How well do first-principles methods describe CsMgH3 (R-3m)?

### Lattice constant a
| source | value | notes |
|---|---|---|
| DFT (r2SCAN) | 6.228 Å | calculated |
| hybrid DFT (HSE06) | 6.226 Å | calculated |
| experiment | 6.252 Å | X-ray and neutron powder diffraction at ambient conditions |

### Lattice constant c
| source | value | notes |
|---|---|---|
| hybrid DFT (HSE06) | 22.26 Å | calculated |
| DFT (r2SCAN) | 22.22 Å | calculated |
| experiment | 22.382 Å | X-ray and neutron powder diffraction at ambient conditions |